Simulation summary

crystal	space group	case	method	remark	result	expt.
TiV2WO10	P21	-	r²SCAN+U	-	bulk modulus B 41 GPa	-
Ca2Au14In5	R3	-	r2SCAN	-	magnetic moment per atom 0.00 Bohr magnetons per atom	-
Ta2O5	I4/mmm, #139	no spin	HSE06	-	calculated band gap 2.75 eV	Ta2O5 (phase not stated): band gap = 3.9 eV
KNbN2	P3121	-	HSE06	-	calculated band gap 2.57 eV	-
CsTi30Ga9C18O6	P-62m, #189	-	r2SCAN	-	density ρ 4.96 g/cm3; E_compound − E_competing phases 29 meV per atom; cohesive energy E_c 6.26 eV per atom; electronic DOS g(E_F) 0.37 per eV per atom	-
CuSe (11-20) surface	P63mc, #186	-	r2SCAN	-	work function 5.31 eV	-
Rb3La2AuS4	P21/c, #14	-	r²SCANh	-	formation energy from the elements -1.82 eV per atom	-
Ti4Ta7WRe3Al (111) surface	Fm-3m, #225	-	PBEsol	-	specific surface energy 2.81 J/m2	-
Ta36AuSi17C18 (0001) surface	R3m, #160	-	r2SCAN	-	specific surface energy 2.43 J/m2	-
RbSrCaNF2 (0001) surface	P3m1, #156	-	r2SCAN	may be polar	specific surface energy 0.50 J/m2	-
BeSiAs2	Pmc21, #26	-	HSE06	-	calculated band gap 1.21 eV	-
monoclinic Cu2GeS3	-	-	HSE06	-	calculated minimum direct band gap 1.20 eV; calculated E_g (with SOC) 1.19 eV	band gap = 1.65 eV (powder, 295 K, quantum-efficiency edge), band gap = 1.59 eV (exciton photoluminescence)